According to DFT-PBEsol, YbMg2Sb2 (P-3m1) (-0.75% biaxial strain in the (0001) plane) has a unit cell dimension a of 4.590 Å, a unit-cell edge length c of 7.444 Å, a D_calc of 5.688 g cm⁻³, a mean nearest-neighbour (NN) spacing of 2.896 Å, a minimum first-shell distance around Mg of 2.823 Å and a largest Mg–ligand distance in the first coordination shell of 2.922 Å. In the lab, unstrained YbMg2Sb2 (P-3m1) shows a = 4.65, c = 7.54 Å (diffraction).